| crystal | space group | case | expt. | functional | remark | result |
|---|---|---|---|---|---|---|
| Y3GaO6 | No. 36 | at 4 GPa | Y3GaO6 (Cmc21): a = 8.843, b = 11.098, c = 5.398 Å (powder, 295 K, X-ray diffraction, on the paper's own axes) | HSE06 | - | lattice constant a 8.753 Å; lattice constant b 10.98 Å; lattice constant c 5.357 Å; density 5.579 g/cm³; mean distance to the nearest neighbour 2.015 Å; shortest distance from Ga to its first shell of neighbours 1.823 Å |
| chromium disilicide | No. 70 | (001) in-plane biaxial strain of +3%, no out-of-plane cell relaxation | unstrained CrSi2 (P6222): band gap = 0.35 eV | revM06 | - | calculated band gap 1.95 eV |
| CdScAsS | No. 160 | - | - | mBJ | - | hole mass (harmonic mean over directions) 1.982 m_e |
| CuNbGe | No. 139 | - | - | PET-OMat-S (machine-learned potential) | - | shear modulus (Hill average) 75.67 GPa; Young's modulus (Hill average) 195.0 GPa; elastic constant C11 239.8 GPa; elastic constant C12 114.3 GPa; elastic constant C13 106.5 GPa; elastic constant C33 247.5 GPa |
| Sc2In2GaN5 | No. 160 | - | - | mTASK | doubtful | hole mass (harmonic mean over directions) 0.454 m_e |
| ScClBr2 | No. 12 | - | - | HSE06+D3 | - | highest zone-centre vibration of the computed cell 330.0 cm⁻¹ |
| Co2Al3Si | Pn-3m | - | - | GAM | - | longitudinal speed of sound in a polycrystal 6.744 km/s; transverse speed of sound in a polycrystal 3.222 km/s; elastic Debye temperature 447.4 K |
| CdZn3S3Te | P3m1 | - | - | OFR2 | - | calculated smallest direct gap 0.366 eV |
| PdNi2Ga | No. 123 | (110) in-plane biaxial strain of +1.6%, no out-of-plane cell relaxation | - | PBEsol | - | lowest optical phonon at the zone centre (negative if imaginary) 113.4 cm⁻¹ |
| InAl3N2As2 | No. 156 | - | - | PBEsol | - | lattice constant a 3.644 Å; lattice constant c 12.13 Å; density 4.446 g/cm³; mean distance to the nearest neighbour 2.162 Å; shortest distance from N to its first shell of neighbours 1.880 Å; longest distance from N to its first shell of neighbours 2.179 Å |
| Ag2CdO4 | No. 88 | - | - | SevenNet-0 (machine-learned potential) | - | shear modulus (Hill average) 39.99 GPa; Young's modulus (Hill average) 106.0 GPa; elastic constant C11 162.1 GPa; elastic constant C12 74.26 GPa; elastic constant C13 69.43 GPa; elastic constant C33 156.3 GPa |
| CrMn2Ru | No. 225 | at the lattice parameters of CrMn2Ni | - | PBEsol | doubtful | lowest optical phonon at the zone centre (negative if imaginary) 195.2 cm⁻¹ |
| NbSi | No. 62 | - | - | LDA | - | volume 14.9 Å³/atom |
| BiTeF | P63mc | - | - | r²SCAN+D3(BJ) | - | formation energy -1.20 eV/atom |
| Hf4Sn2Bi5Sb | No. 42 | - | - | MACE-MPA-0 (machine-learned potential) | - | volume 25.7 Å³/atom |
| Cd2GeSiAs4 | No. 82 | - | - | HSE06 | - | mean electron effective mass 0.06 m_e |
| Li2TaNbO4 | No. 187 | 1/1 SL | - | r²SCAN | - | mean lattice thermal conductivity at 300 K 21.18 W/(m K); lattice thermal conductivity across the c axis at 300 K 29.90 W/(m K); lattice thermal conductivity along the c axis at 300 K 3.717 W/(m K); mean lattice thermal conductivity at 300 K with a single isotope of each element 21.41 W/(m K) |
| Mg2Cd2TeS3 | Cm | - | - | r²SCAN0 | - | volume 26.0 Å³/atom |
| ZrNbSb | No. 139 | (100) in-plane biaxial strain of +1% | - | r²SCAN | - | density of states within about 0.2 eV of the Fermi level 0.549 states/eV per atom; energy relative to the unstrained cell 1.816 meV/atom; mean in-plane stress, positive in tension 1.281 GPa |
| AuCd5 | No. 189 | - | - | MS-B86bl | - | volume 20.1 Å³/atom |
| wurtzite zinc telluride | No. 186 | (0001) in-plane biaxial strain of +2.4% | unstrained ZnTe (P63mc): volume = 27.59 Å³/atom (diffraction) | Stillinger-Weber (force field) | - | volume 29.1 Å³/atom |
| Ca3BSbO3 | No. 194 | - | - | PBEsol | - | hole mass (harmonic mean over directions) 0.595 m_e; shear modulus (Hill average) 43.53 GPa; Young's modulus (Hill average) 106.8 GPa; elastic constant C11 147.4 GPa; elastic constant C12 43.45 GPa |
| bismuth niobate | No. 36 | +1.5% strain applied along the [010] axis | unstrained BiNbO4 (P-1): volume = 13.55 Å³/atom (diffraction) | HSE06 | - | volume 14.1 Å³/atom |
| Sr2PdCu | No. 160 | (11-20) in-plane biaxial strain of -3% | - | HSE06 | - | density of states within about 0.2 eV of the Fermi level 0.555 states/eV per atom; mean Fermi velocity 5.366 10⁵ m/s; energy relative to the unstrained cell 8.457 meV/atom; mean in-plane stress, positive in tension -1.437 GPa |
| CrCdInF6 | P312 | - | - | TASK | - | net magnetic moment 0.33 μB/atom |
| Zr4RuCu | No. 123 | - | - | r²SCAN | - | volume 19.3 Å³/atom |
| Cu6Se3S | No. 146 | - | - | PBEsol | - | formation energy -0.12 eV/atom |
| tetragonal SrHfO3 | I4/mcm | +1% biaxial strain in the (001) plane | unstrained SrHfO3 (cubic perovskite, Pm-3m): band gap = 6.1 eV | optB88-vdW | - | calculated band gap 4.09 eV |
| Cu4Sn | No. 87 | (001) in-plane biaxial strain of +0.8% | - | r²SCAN | without LO-TO splitting | highest zone-center phonon frequency 199 cm-1 |
| InSb | Cmcm | - | InSb (F-43m): volume = 33.98 Å³/atom (diffraction) | r²SCAN | - | volume 28.7 Å³/atom |
| Sc2HfN | No. 71 | (001) in-plane biaxial strain of +1.2% | - | PBEsol | without LO-TO splitting | highest zone-center phonon frequency 506 cm-1 |
| Sc3Y2N5 | No. 139 | - | - | r²SCAN | doubtful | mean electron effective mass 0.23 m_e |